Compound & Symmetry & System & Method & Remark & Result & experimental value \\
\hline
PtNi₅ & No. 47 & -3% uniaxial strain along [001], other dimensions held & GGA-PBEsol & - & magnetic moment 0.6 μB per atom & - \\
Zr3SiO4 & Imm2 & - & r²SCAN & doubtful: it includes the strain energy of another functional's geometry & E_form -2.3 eV per atom & - \\
zirconia & No. 137 & +3% biaxial strain in the (001) plane & PET-MAD-S 1.6 (machine-learned potential) & - & V/N 12 Å3/atom & unstrained ZrO2 (P42/nmc): volume 11.13 Å³/atom (diffraction) \\
fluorite-type cobalt disilicide & No. 225 & - & r²SCAN & - & near-Fermi-level density of states (DOS, window half-width ≈ 0.2 eV) 0.321 states/eV per atom; ⟨vF⟩ 7.912 10⁵ m/s; melting point 1901 K & melting point 1326 °C (CaF2 type) \\
YFeNi₃B & No. 191 & - & GGA-PBE & - & a-axis lattice constant 5.005 Å; c lattice constant 6.980 Å & - \\
NaLiNb₂O₆ & No. 146 & -3.6% biaxial strain in the (0001) plane & GLLB-SC & doubtful & mh* (harmonic average over directions) 3.142 mₑ & - \\
ZrTiMo₂Si₄ & No. 25 & -1% uniaxial strain along [001] & r²SCAN & - & V/N 16 Å3/atom & - \\
hexagonal gallium nitride & - & +3% biaxial strain in the (0001) plane, other dimensions held & GLLB-SC & - & electron effective mass 0.17 mₑ & unstrained GaN (wurtzite, P63mc): electron mass 0.2 m_e \\
L12 Ag₃Au & - & - & WC & - & V/N 17 Å3/atom & - \\
cubic strontium magnesium tungstate & - & - & AM05 & - & V/N 12 Å3/atom & - \\
Zn10SSe8Te & Cm & - & TPSS & doubtful: it includes the strain energy of another functional's geometry & E_form -0.6 eV per atom & - \\
tin diselenide & - & ultrathin sheet & RPBE & - & EA 5.2 eV & - \\
2H-SiGe & - & +2.4% biaxial strain in the (11-20) plane, other dimensions held & DFT-LDA & - & calculated bandgap 0.3 eV & Si0.5Ge0.5 (alloy, amorphous): optical gap 1.45 eV (film, hydrogenated a-Si,Ge:H, about 50 at.% Ge, glow discharge, Tauc plot) \\
silver ferrite & No. 63 & +2% uniaxial strain along [100] & GGA-PBE & - & a-axis lattice constant 3.080 Å; lattice parameter b 5.349 Å; c lattice constant 12.43 Å; calculated density 6.348 g/cc; average nearest-neighbor distance 2.055 Å; minimum distance from O to its nearest neighbors 2.040 Å & unstrained AgFeO2 (delafossite, R-3m): density 6.39 g/cm³ (single crystal, Berman balance in toluene) \\
VO2 & P42/mnm & on the lattice of SnO2 & GGA-PBEsol & - & near-Fermi-level density of states (DOS, window half-width ≈ 0.2 eV) 1.066 states/eV per atom; spin polarization near the Fermi level 100 %; maximum atom-resolved spin moment 1.160 μB & - \\
Zn₄WO₇ & No. 216 & +1% biaxial strain in the (111) plane & DFT-LDA & - & calculated bandgap 2.6 eV & - \\